We ran LDA on Mn2O3 [R-3, No. 148] (-3% biaxial strain in the (0001) plane) and found that its largest spin moment on one atom is 4.908 μB. As measured, unstrained Mn2O3 (Pbca) has an ordered moment of 3.1 μB (for Mn, 2 K, neutron powder diffraction).